SevenNet-0+D3(BJ) (machine-learned potential) predicts that an isolated sheet of 1T-SnSe2 (2 layers thick) has a cleavage energy of 0.34 J/m².
PBE gives a (001)-oriented surface of reidite (ZrSiO4) (I41/a) (8.0 Å thick film) an electron affinity of 3.36 eV.
PBE gives the (010) surface of Cd3SSe2 (Imm2) (6.4 Å film) an electron affinity of 4.17 eV.
r²SCAN predicts that Sn3Ge3P5N3 (P-6) has a density of states within about 0.4 eV of the Fermi level of 0.172 states/eV per atom.
LDA predicts that neutral Ga on the P site (site 3 of 4) in ordered Ga0.6Al0.4P0.8As0.2 (Cm) (supercell size: 30 atoms, reference: pure elements) (remark: doubtful: it includes the strain energy of another functional's geometry) has a defect formation energy of 3.26 eV.
LDA predicts that a (100)-oriented film of AgThPO (≈8-Å-thick layer, indices in the ordered crystal's lattice basis) has a work function of 3.53 eV.
WC gives a neutral Sc vacancy in AlScO3 (R-3) (calculated in a cell of 40 atoms) a computed widest gap near the Fermi level of 4.433 eV and a computed gap between filled and empty levels of 0.000 eV.
PBE predicts that the (11-20) surface of Ba2PCl (R-3m) (4.6 Å film) has an ionization potential of 2.47 eV.
r²SCAN predicts that rutile GeO2 (P42/mnm) has a volume of 9.3 Å³ per atom. Experiment gives it a volume of 9.22 Å³/atom (diffraction).
PBE gives the (110) surface of AlSb (F-43m) (4.4 Å film) an ionization potential of 5.13 eV. Experimentally, it has an ionisation energy of 5.22 eV (single crystal, (110) face, 2e+17 carriers per cm³, 300 K, p-type, photoemission threshold).
r2SCAN+D3(BJ) gives an isolated sheet of MoSeTe (R3m) (2 layers thick) a cleavage energy of 0.50 J/m².
PBE0@PBE gives a (010)-oriented ordered Ge0.5Si0.5O2 surface (Cmmm) (9.3 Å thick film) a computed smallest direct gap of 4.529 eV.
PBE predicts that a (110)-oriented Ge-IV surface (7.3 Å thick hydrogen-passivated film) has an ionization potential of 4.46 eV.
PBEsol predicts that a (100)-oriented ordered ZrSi0.5Ge0.5 surface (Pmn21) (5.7 Å thick film) has a surface energy of 1.87 J/m².
PBE gives the (11-20) surface of 15R-ZnS (R3m) (3.8 Å film) an ionization potential of 6.17 eV. When ZnS (phase not stated) is measured, the ionisation energy is 7.5 eV.
r²SCAN predicts that WN (P63mc) has a density of states within about 0.4 eV of the Fermi level of 0.632 states/eV per atom.
PBEsol predicts that SnTiBa2O6 (Fm-3m) has a mean electronic relative permittivity of 5.312, a long-wavelength refractive index (mean over directions) of 2.305 and a birefringence (extraordinary less ordinary index) of 0.000.
GLLB-SC gives the (110) surface of rock-salt PbSe (Fm-3m) (17.4 Å film) a computed smallest direct gap of 1.360 eV. In experiments on bulk PbSe (rocksalt, Fm-3m), the smallest direct gap is 0.29 eV (300 K).
WC gives an In substitutional on W in WHfO4 (Cmmm) (1 out of 4) (remark: doubtful: it includes the strain energy of another functional's geometry) a substitution energy of -1.32 eV.
PET-OMAD-S (machine-learned potential) gives a (11-20)-oriented Zn2PI surface (P3m1) (4.0 Å thick film) a surface energy of 0.28 J/m².
PBEsol gives Tl2VCS (P-6m2) (remark: without LO-TO splitting) a top optical phonon of 471 cm⁻¹.
PBEsol predicts that a (001)-oriented surface of monteponite (CdO) (21.2 Å thick film) has a surface energy of 0.68 J/m². Experiment gives CdO (Fm-3m) a mean surface energy of 0.5 J/m² (rough surface enthalpy from heat of dissolution of powder, heat of solution calorimetry).
MACE-MPA-0 (machine-learned potential) gives Nb3Ti2HfC3N3 (Cm) a volume of 10.9 Å³ per atom.
r2SCAN+D4 gives ordered In0.75Ga0.25Te0.5Se0.5 (Cm) a hole mass (harmonic mean over directions) of 0.198 m_e.
PBE predicts that the (100) surface of NdRh2Si2 (I4/mmm) (8.0 Å film) has a density of states within about 0.2 eV of the Fermi level of 0.531 states/eV per atom.
r2SCAN+rVV10 gives neutral Sb on the Se site (next to 3 Ge) in GeSb2Se2Te2 (R3m) (supercell size: 28 atoms, reference: pure elements) (remark: doubtful: it includes the strain energy of another functional's geometry) a defect formation energy of 0.77 eV.
PBEsol gives a (001)-oriented film of W (ca. 14 Å thick, outermost tungsten exchanged for gold) a density of states within about 0.2 eV of the Fermi level of 0.695 states/eV per atom.
r2SCAN+D4 gives an isolated sheet of Sb2Te3 (Pnma) (2 layers thick) an ionization potential of 4.69 eV.
PBEsol predicts that a neutral Mg vacancy in a sheet of ordered Mg0.5Cd0.5Cl2 (supercell size: 24 atoms, reference: pure elements) has a defect formation energy of 8.07 eV.
r²SCAN gives Mo2NbZr3N6 (Cm) a lattice constant a of 15.54 Å, a lattice constant b of 3.106 Å, a lattice constant c of 5.713 Å, a density of 7.737 g/cm³, a mean distance to the nearest neighbour of 2.200 Å and a β of the conventional cell of 90.42 °.
PBE predicts that the (10-10) surface of 2H-SiC (P63mc) (10.7 Å film, hydrogen-capped) has a computed smallest direct gap of 3.010 eV. In the lab, bulk SiC (3C, F-43m) shows a smallest direct gap of 6.0 eV (298 K).
RPBE gives a (11-20)-oriented Cu2AsBr surface (P3m1) (7.1 Å thick film) (remark: doubtful: it includes the strain energy of another functional's geometry) a surface energy of -0.03 J/m².